DFT results

Within r2SCAN, AlGaN₂ in I4̄2d is found to have a volume of 10.9 Å³/atom.

Within MGGAC, 1T-vanadium diselenide in P3̄m1 (-1% uniaxial strain along [0001]) is found to have a density of states within about 0.2 eV of the Fermi level of 0.517 states/eV per atom, a mean Fermi velocity of 2.017 10⁵ m/s, a spin polarisation near the Fermi level of 84.61 % and a largest spin moment on one atom of 1.374 μB.

MgNiPdSc in F4̄3m was studied in PET-OMat-S (machine-learned potential), where its formation energy equals -0.57 eV/atom.

Within HISS, MgYZn4 in P6/mmm is found to have a volume of 18.7 Å³/atom.

Within r2SCAN, A15 IrV₃ is found to have a volume of 13.4 Å³/atom. As measured, it has a volume of 13.70 Å³/atom (diffraction).

Within r²SCAN+SOC, AlGaZn₂ in C2/m is found to have a volume of 15.5 Å³/atom.

Within WC, Mn₄OsTa in F4̄3m is found to have a density of states within about 0.2 eV of the Fermi level of 0.951 states/eV per atom.

Within r2SCAN, Br₂ClI₃KRbZr in P1 is found to have a volume of 38.6 Å³/atom.

BrCl₂In in Cm was studied in HSE06+D3, where its density equals 3.730 g/cm³, its mean distance to the nearest neighbour equals 2.568 Å, its lattice constant a equals 6.614 Å, its lattice constant b equals 11.31 Å, its lattice constant c equals 6.677 Å and its β of the conventional cell equals 108.7 °.

Al₃CuP₂S₂ in P4̄m2 was studied in HSE06, where its volume equals 19.6 Å³/atom.

Within HSE06, As₂Li₂RbSc in P3̄m1 is found to have a density of 3.629 g/cm³, a mean distance to the nearest neighbour of 2.730 Å, a lattice constant a of 4.273 Å, a lattice constant c of 8.510 Å and a mean distance from the As site to its 3 nearest neighbours of 2.470 Å.

Within r2SCAN, Ge2C in I-4m2 is found to have a density of 5.782 g/cm³, a mean distance to the nearest neighbour of 2.097 Å, a lattice constant a of 3.479 Å, a lattice constant c of 14.93 Å and a mean distance from the C site to its 4 nearest neighbours of 2.052 Å.

iodine trichloride in P1̄ (at 2 GPa) was studied in HSE06+D3, where its computed smallest direct gap equals 2.736 eV.

Within HSE12s, AgAsTe₂Tl₂ in I4̄m2 is found to have a volume of 33.5 Å³/atom.

Within r2SCAN, RuRh3 in I4/mmm is found to have a density of 12.46 g/cm³, a mean distance to the nearest neighbour of 2.679 Å, a lattice constant a of 3.789 Å, a lattice constant c of 7.607 Å and a mean distance from the Rh site to its 12 nearest neighbours of 2.683 Å.

Within vdW-DF-cx, β-Ta2H in C222 is found to have a formation energy of -0.20 eV/atom. Experimentally, Ta2H (phase not stated) has a formation enthalpy of -32.6 kJ/mol (single crystal, 298 K).

Cu₄STe₃Ti in Cm was studied in PBEsol, where its longitudinal speed of sound in a polycrystal equals 4.196 km/s, its transverse speed of sound in a polycrystal equals 2.241 km/s and its elastic Debye temperature equals 269.3 K.

AlGeLa₂ in C2 was studied in HSE06, where its density of states within about 0.4 eV of the Fermi level equals 0.674 states/eV per atom and its highest zone-centre vibration of the computed cell equals 274.4 cm⁻¹.

Al₃Au₂Sr in P6/mmm was studied in r²SCAN+SOC, where its density of states within about 0.4 eV of the Fermi level equals 0.324 states/eV per atom.

Cu2B2S3Se in C2 (+2% biaxial strain in the (001) plane, other dimensions held) was studied in PET-OMat-S (machine-learned potential), where its energy relative to the unstrained cell equals 8.861 meV/atom and its mean in-plane stress, positive in tension equals 4.550 GPa.

MoO₆Y₃ in R3̄ was studied in HISS, where its volume equals 14.0 Å³/atom.

Within r²SCAN+D3(BJ)-ATM, Ti3WZn2 in P4/mmm is found to have a density of states within about 0.4 eV of the Fermi level of 0.816 states/eV per atom.

Within PET-MAD-S 1.6+D3(BJ) (machine-learned potential), N₈Sn₅Zr in R3̄m is found to have a bulk modulus of 190 GPa.

Pt4Te4SSe3 in Cm (on the lattice of Sn4Te4SSe3) was studied in rVV10, where its lowest optical phonon at the zone centre (negative if imaginary) equals 65.10 cm⁻¹.

Within HSE06, FeHfPt₂ in P4/mmm is found to have a net magnetic moment of 0.65 μB/atom.

Within PBEsol, Ag₂GeS₂Se in Cmc2₁ is found to have a bulk modulus of 61 GPa.

Within SevenNet-0 (machine-learned potential), LaNiSb2 in P4/nmm (-0.5% biaxial strain in the (110) plane) is found to have a volume of 24.4 Å³/atom.

Within r2SCAN, SSc₂Si in R3̄m is found to have a formation energy of -1.45 eV/atom.

CaHN in I4mm was studied in PBEsol (remark: doubtful: two programs disagree under PBEsol), where its birefringence (extraordinary less ordinary index) equals -0.045.

Ge₃Sr₂Zn in Cm was studied in PET-OMat-S (machine-learned potential), where its formation energy equals -0.43 eV/atom.

Within PBEsol+DMFT, MnNiPtSc in F4̄3m (on the lattice of ScMnRhPt) is found to have a largest lasting moment of a d shell in the paramagnet of 3.861 μB and a largest instantaneous moment of a d shell of 3.958 μB.

Within r2SCAN, Au₃GaMg₄ in P4/mmm is found to have a formation energy of -0.49 eV/atom.